| Formula | Symmetry | System | Method | Remark | Result | lab value |
|---|---|---|---|---|---|---|
| tetragonal AgInS2 | - | Hf(Ag), substitution level 1/8 | r²SCAN | - | calculated max. energy gap near E_F 0.661 eV; calculated highest occupied to lowest unoccupied eigenvalue gap 0.000 eV | undoped AgInS2 (chalcopyrite, I-42d): band gap 1.9 eV |
| alpha-Si3N4 | P31c | Te(Si) (site 2 of 2), substitution level 1/12 | GFN1-xTB (tight binding) | - | calculated max. energy gap near E_F 1.994 eV; calculated highest occupied to lowest unoccupied eigenvalue gap 1.994 eV | undoped Si3N4 (P31c): optical gap 5.6 eV (powder, diffuse reflectance edge) |
| Mg2Zn3SSe4(010) | Cm | slab thickness = 8.1 Å | r²SCAN | - | ionization potential 6.26 eV | - |
| HfNAt | Pmmn | 2D form, 1L | r2SCAN+D3(BJ) | - | formation energy per atom -1.62 eV atom⁻¹ | - |
| NiO2 | P63mc | sheet, 2 layers | rVV10 | doubtful: two programs disagree under rVV10 | m_h* (harmonic average over directions) 2.905 m_0 | - |
| Fe-Co-Ni-Al compound FeCoNiAl | F-43m | Mn(Co), substitution level 1/8 | r²SCAN | doubtful | net spin magnetization integrated over the cell 42.83 μB | - |
| zinc molybdenum oxide Zn2Mo3O8 | P63mc | W(Mo), substitution level 1/6 | OFR2 | doubtful: this method may have relaxed the cell to another structure than the given one | density of states N(E) averaged over approximately E_F ± 0.4 eV 0.088 states/eV per atom | - |
| In3As2Sb | P-3m1 | neutral v(In) (next to 6 As), 24-atom simulation cell | GGA-PBEsol | - | density of states N(E) averaged over approximately E_F ± 0.4 eV 0.520 states/eV per atom | - |
| Ru3RhAl4 | I4/mmm | neutral Al-on-Ru antisite (site 1 of 2), 40-atom cell, from the pure elements | GGA-PBEsol | - | defect formation enthalpy ΔH_f 0.35 eV | - |
| InAlGaP2As | C2 | - | r2SCAN+SOC | - | m_h* (harmonic average over directions) 0.237 m_0; alloy formation enthalpy from the Imm2 parent compounds InAl2P2As and InGa2P2As 1.835 meV atom⁻¹ | - |
| PdAuAg | - | (100) film, about 9 Å thick (on the ordered crystal's own axes), with Mg for the outermost Ag | r²SCAN | - | density of states N(E) averaged over approximately E_F ± 0.2 eV 0.369 states/eV per atom | - |
| tin silicide SnSi11 | P31m | neutral v(Si) (site 2 of 5), 36-atom simulation cell | HSEsol | - | maximum atom-resolved spin moment 0.000 μB | - |
| ZrTiGeSi3 | C2 | (100) surface, 8.7 Å film | r²SCAN | - | work function Φ 4.06 eV | - |
| Pt-Al compound Pt2Al3 | P-3m1 | Mg(Pt), substitution level 1/18 | PET-MAD-S 1.6 (machine-learned potential) | - | substitution energy E_sub 3.19 eV | - |
| WCr2 | - | (001) film, about 13 Å thick, with V for the outermost Cr | GGA-PBEsol | - | nearest-neighbor distance averaged over all atoms 2.542 Å; thickness d from the bottommost to the topmost atom 11.86 Å; nearest-neighbour separation between a substitutional atom and the host film 2.576 Å | - |
| calcium lanthanum cobalt phosphide CaLaCo4P4 | P4/mmm | - | r2SCAN+SOC | - | density of states N(E) averaged over approximately E_F ± 0.2 eV 0.503 states/eV per atom; maximum atom-resolved spin moment 0.745 μB; magnitude of the largest atomic orbital magnetic moment 0.020 μB | - |
| lithium zinc silicide Li2ZnSi | F-43m | (110)-oriented surface, slab thickness = 8.5 Å | LDA | - | work function Φ 3.25 eV | - |
| scheelite-type BaMoO4(001) | - | slab thickness = 9.5 Å | LDA | - | electron affinity (EA) 2.89 eV | - |
| Sc3PdO | Cmcm | - | GGA-PBEsol | - | lowest zone-centre optic mode frequency (negative when imaginary) 85.74 1/cm | - |
| Ta-W-Ru compound Ta4WRu | P4/mmm | (110)-oriented surface, slab thickness = 6.8 Å | r2SCAN+SOC | - | density of states N(E) averaged over approximately E_F ± 0.2 eV 0.990 states/eV per atom | - |
| YPdGa2 | Cmcm | neutral Pd vacancy, 32-atom cell, from the pure elements | HSE | doubtful: it includes the strain energy of another functional's geometry | defect formation enthalpy ΔH_f 2.92 eV | - |
| Pb8S5Se3 | Pmm2 | neutral H(i), 32-atom simulation cell | r²SCAN | - | maximum host-atom displacement Δr_max 0.330 Å | - |
| Mo3VSeTe7 | P3m1 | - | r²SCAN | - | maximum atom-resolved spin moment 1.202 μB | - |
| Ni-Ag-Sn compound Ni3AgSn3 | Cm | (010)-oriented surface, slab thickness = 4.1 Å | HSE | - | density of states N(E) averaged over approximately E_F ± 0.2 eV 0.468 states/eV per atom | - |